Calculated properties

In experiments on Fe2(SeO3)3 (P63/m), a = 7.872, c = 7.326 Å (single crystal, single-crystal X-ray diffraction).
Q: What does PBE+U give for iron(III) selenite (Fe2(SeO3)3) (P6_3/m)?
A: The lattice constant a is 8.160 Å and the lattice constant c is 7.500 Å.

When YOs2 (P63/mmc) is measured, the formation enthalpy is -74.4 kJ/mol, or -0.257 eV/atom (powder, direct synthesis calorimetry at 1473 K).
Q: What does r2SCAN+D3 give for C14 YOs2 (P6_3/mmc)?
A: The formation energy is -0.33 eV per atom.

Experimentally, Ba2TiO4 (P21/c) has a volume of 17.61 Å³/atom (diffraction).
Q: What does r²SCAN give for dibarium titanate (Ba2TiO4) (P2_1/c)?
A: The volume is 18.0 Å³ per atom.

As measured, SrTe (Fm-3m) has a smallest direct gap of 3.6 eV (optical spectroscopy).
Task: estimate the QSGW with the vertex result for rocksalt strontium monotelluride (lattice parameters and atomic positions from r2SCAN+rVV10).
Answer: calculated band gap 3.32 eV

Task: estimate the BLYP result for palladium cobalt oxide delafossite.
Answer: elastic constant C33 460 GPa, elastic constant C44 59.5 GPa and elastic constant C66 89.3 GPa

Measurements on AlVTe2O8 (P21/c) find a band gap of 2.9 eV (UV-vis diffuse reflectance).
Task: estimate the r2SCAN, corrected for spin-orbit coupling result for AlVTe2O8 (P21/c).
Answer: calculated band gap 3.04 eV

As measured, Rb(H2SeO3)(HSeO3) (P212121) has a = 5.919, b = 6.252, c = 17.951 Å (diffraction, on the paper's own axes).
Task: estimate the r2SCANh result for Rb(H2SeO3)(HSeO3) (P2_12_12_1).
Answer: lattice constant a 5.932 Å, lattice constant b 6.267 Å and lattice constant c 17.802 Å

As measured, BN (F-43m) has a zone-centre TO phonon of 1054.7 cm⁻¹ (cubic, zero-pressure intercept of linear pressure fit, Raman spectroscopy).
Q: What does BEEF-vdW give for c-boron nitride?
A: The TO phonon at Γ is 1021 cm⁻¹.

Q: What does r2SCAN+rVV10 give for cobalt(II) carbonate (CoCO3) (R-3c)?
A: The isotropic shear modulus is 62.8 GPa, the isotropic Young's modulus is 164 GPa, the isotropic Poisson's ratio is 0.307, the elastic constant C11 is 275 GPa, the elastic constant C12 is 123 GPa and the elastic constant C13 is 90.8 GPa.

When SrSe (Fm-3m) is measured, the band gap is 3.81 eV (NaCl type, single crystal, 2 K, indirect, X conduction band to Γ valence band).
Q: What does G0W0 from r2SCAN, plus r2SCAN's shift by spin-orbit coupling give for NaCl-type strontium monoselenide (lattice parameters and atomic positions from r2SCAN+rVV10)?
A: The calculated band gap is 3.88 eV.

When CuFeS2 (I-42d) is measured, the smallest direct gap is 0.76 eV (film, spectroscopic ellipsometry).
Q: What does B3LYP give for copper iron disulfide (CuFeS2) (I-42d) (using the r²SCAN-relaxed structure)?
A: The calculated least direct gap is 1.90 eV.

Experiment gives CoAs3 (Im-3) a volume of 17.26 Å³/atom (diffraction).
Q: What does HSE06+D3 give for skutterudite CoAs3 (Im-3)?
A: The volume is 16.3 Å³ per atom.

Q: What does r2SCAN+D3 give for β-Ti3Au (Pm-3n) (remark: in its own antiferromagnetic order)?
A: The net magnetic moment is 0.00 μB per atom.

Experiment gives BaDy2CuO5 (Pnma) a = 12.248, b = 5.66, c = 7.173 Å (diffraction, on the paper's own axes).
Task: estimate the B3LYP result for Dy-211 (BaDy2CuO5).
Answer: lattice constant a 12.261 Å, lattice constant b 5.707 Å and lattice constant c 7.273 Å

Experiment gives Si2ON2 (Cmc21) a formation enthalpy of -887.5 kJ/mol, or -1.84 eV/atom (sinoite, 298.15 K).
Q: What does GGA-PBEsol give for disilicon dinitride oxide (Si2ON2) (Cmc2_1)?
A: The formation energy is -1.73 eV per atom.

Q: What does revPBE+D3 give for CeCo3B2 (P6/mmm)?
A: The formation energy is -0.54 eV per atom.